Computed values

When C10H9NO2Se in P-1 is calculated with hybrid DFT (HSE06), the calculated least direct gap is 3.33 eV and the calculated band gap with spin-orbit coupling is 3.28 eV. Experiment gives BaCuScS3 (Cmcm) a band gap of 2.06 eV (powder, diffuse reflection spectroscopy). When BaCuScS$_{3}$ in Cmcm is calculated with hybrid DFT (HSE06), the calculated least direct gap is 1.99 eV and the calculated band gap with spin-orbit coupling is 1.77 eV. When Tl3TcBr7 in Cm is calculated with r2SCAN+rVV10, the calculated least direct gap is 1.45 eV and the calculated band gap with spin-orbit coupling is 1.34 eV. When NaNiAsO$_{4}$ in R$\bar{3}$ is calculated with hybrid DFT (HSE06), the calculated least direct gap is 4.75 eV. When Cs$_{2}$RbNpCl$_{6}$ in P2$_{1}$/c is calculated with r2SCAN+rVV10, the calculated least direct gap is 1.92 eV and the calculated band gap with spin-orbit coupling is 1.75 eV. Measurements on WO3 (P21/c) find a smallest direct gap of 3.5 eV (direct optical gap, photoelectrochemical) and a band gap of 2.75 eV. We ran hybrid DFT (HSE06) on beta-WO$_{3}$ in Pbcn and found that its calculated least direct gap is 2.90 eV, its calculated band gap with spin-orbit coupling is 2.83 eV and its calculated least direct gap with spin-orbit coupling is 2.83 eV. We ran hybrid DFT (HSE06) on C$_{32}$H$_{28}$N$_{6}$NiO$_{4}$ in P$\bar{1}$ and found that its calculated least direct gap is 4.02 eV. We ran hybrid DFT (HSE06) on Li$_{3}$NdHo$_{2}$Se$_{6}$ in C2/m (remark: 4f levels left out) and found that its calculated least direct gap is 2.86 eV.